Simulation summary

SrNiAuCd (R3m), on the lattice of SrNiAuZn by r2SCAN meta-GGA (remark: without LO-TO splitting) => highest zone-center phonon frequency 243 cm-1
CaCu2Zn2B (P4/mmm), fixed CaRu2Zn2B cell by AM05 => density of states within about 0.2 eV of the Fermi level 0.268 states/eV per atom
Sn2GeSi5 (P-42m), uniaxial [110] strain of +4.5%, laterally clamped by HSE06 hybrid DFT => calculated band gap 0.4 eV
Cs3RbCu2P2 (Pm) by DFT (PBEsol) => volume 31 Å³/atom
Al2Si (P-3m1) by BEEF-vdW => density of states within about 0.2 eV of the Fermi level 0.347 states/eV per atom, mean Fermi velocity 10.26 10⁵ m/s
ScZn2SbSO5 (P1) by r2SCAN meta-GGA (remark: without LO-TO splitting) => highest zone-center phonon frequency 666 cm-1
In4SeS3 (Cm) by r2SCAN+rVV10+SOC => formation energy -0.7 eV/atom
NbTaMo4 (Cmm2) by r2SCAN meta-GGA => density 11.15 g/cm³, mean distance to the nearest neighbour 2.737 Å, lattice constant a 3.192 Å, lattice constant b 4.558 Å, lattice constant c 13.46 Å, mean distance from the Ta site to its 8 nearest neighbours 2.779 Å
Al5P3Sb2 (R3m) by PET-MAD-S 1.6 (machine-learned potential) => volume 24 Å³/atom
CuGePS (R3m) by r2SCAN meta-GGA => volume 19 Å³/atom
ScCd3AlO6 (R3m) by DD-r2SCANH => calculated band gap 2.8 eV
Ti5Fe (P4/mmm) by HSE12s (remark: without LO-TO splitting) => highest zone-center phonon frequency 339 cm-1
LaZnSi (P-6m2), (0001)-plane biaxial strain: +2% by PET-OMAD-S (machine-learned potential) => energy relative to the unstrained cell 6.777 meV/atom, mean in-plane stress, positive in tension 2.401 GPa
211 MAX phase V2AlC by SCAN+rVV10 => density of states within about 0.2 eV of the Fermi level 0.531 states/eV per atom
CaPd2Sn (R-3m), +4.5% uniaxial strain along [1-100], other dimensions held by PET-OMat-S (machine-learned potential) => lowest optical phonon at the zone centre (negative if imaginary) 68.47 cm⁻¹
In2BAs2Sb (Imm2) by DFT (PBEsol) => elastic Debye temperature 283.4 K
InAl2N3 (I-4m2), (001)-plane biaxial strain: +1% by r2SCAN meta-GGA => energy relative to the unstrained cell 1.553 meV/atom, mean in-plane stress, positive in tension 2.200 GPa
Cu, under biaxial strain of +1.5% in the (110) plane, other dimensions fixed by DFT (PBEsol) => density of states within about 0.2 eV of the Fermi level 0.304 states/eV per atom, mean Fermi velocity 10.78 10⁵ m/s, Drude plasma energy (mean over directions) 8.957 eV, resistivity times mean free path, ρλ (mean over directions) 6.646 10⁻¹⁶ Ω m², mean in-plane stress, positive in tension 5.395 GPa; vs measured: unstrained Cu (Fm-3m): plasma energy = 8.8 eV (Drude fit to optical data)
In5NP2As2 (R3m), under biaxial strain of -2.4% in the (0001) plane, other dimensions fixed by DFT (PBEsol) => energy relative to the unstrained cell 14.07 meV/atom, mean in-plane stress, positive in tension -4.062 GPa
Sn3Be3Se4Te2 (P3m1) by r2SCAN meta-GGA => volume 29 Å³/atom
HfPd5 (Cmmm), fixed VPd5 cell by HSE06 hybrid DFT (remark: without LO-TO splitting) => highest zone-center phonon frequency 223 cm-1
YScAlN3 (P3m1) by SCAN0 => calculated band gap 2.3 eV
Cd3Zn2S4Te (R3m) by PET-MAD-S 1.6 (machine-learned potential) => lowest optical phonon at the zone centre (negative if imaginary) 28.87 cm⁻¹, mean lattice thermal conductivity at 300 K 6.207 W/(m K), lattice thermal conductivity across the c axis at 300 K 6.813 W/(m K), lattice thermal conductivity along the c axis at 300 K 4.996 W/(m K), mean lattice thermal conductivity at 300 K with a single isotope of each element 6.385 W/(m K)
LaSAt (C2/m) by HSE06+D3(BJ) => calculated band gap 3.0 eV
Ti3Te2 (I4/mmm) by r2SCAN+D3(BJ)-ATM => volume 22 Å³/atom
MgCdGe2As4 (I-4), uniaxial strain ∥ [100]: +2% by PET-OMat-S (machine-learned potential) (remark: without LO-TO splitting) => highest zone-center phonon frequency 276 cm-1
Ge3SiO8 (Pmmm) by DFT (PBEsol) (remark: without LO-TO splitting) => highest zone-center phonon frequency 859 cm-1
Ba3SnTi2O9 (P-3m1) by DFT (PBEsol) => static dielectric constant 160
Ba2SrNSb (P4/mmm) by r2SCAN meta-GGA (remark: without LO-TO splitting) => highest zone-center phonon frequency 137 cm-1
CuAg2SbTe4 (Cmmm) by r2SCAN meta-GGA (remark: doubtful: the cell and its end members may not have kept one structure) => energy of mixing from Ag3SbTe4 and Cu3SbTe4 in the C2/m structure 11.34 meV/atom
LaY2NO2 (P-3m1), on the lattice of LaSc2NO2 by r2SCAN meta-GGA => resistivity from phonons at 300 K (in the basal plane) 10.68 μΩ cm, resistivity from phonons at 300 K (along c) 16.72 μΩ cm, electron-phonon coupling constant λ 0.258, electrons' mean free path at 300 K 16.09 nm
Ag2In (Fd-3m) by PET-OMat-S (machine-learned potential) (remark: without LO-TO splitting) => highest zone-center phonon frequency 226 cm-1